We ran r2SCAN on LiNaB$_{2}$O$_{3}$F$_{2}$ [R32] and found that its formation energy is -2.69 eV per atom.
When CdNiTcO4 [Imma] is calculated with r2SCAN+U, the formation energy is -1.49 eV per atom.
When stannite-type copper iron tin selenide is calculated with r2SCAN, the formation energy is -0.36 eV per atom. Experimentally, Cu2FeSnSe4 (I-42m) has a formation enthalpy of -254 kJ/mol (298.15 K, calorimetry of direct synthesis from the elements).
We ran PBE on U$_{5}$N$_{4}$Te$_{3}$ [P4/mmm] and found that its formation energy is -1.16 eV per atom.
We ran r2SCAN on AlMnAu$_{2}$ [Cmmm] and found that its formation energy is -0.35 eV per atom.
When TiNa$_{2}$N$_{2}$ [P4$_{2}$/mcm] is calculated with HSEsol, the formation energy is -0.74 eV per atom.
When Cr2O3 [R-3c] is calculated with PBE, the formation energy is -1.98 eV per atom. As measured, it has a formation enthalpy of -1140 kJ/mol.
When OsThCl [P4/nmm] is calculated with r2SCAN+rVV10, the formation energy is -1.00 eV per atom.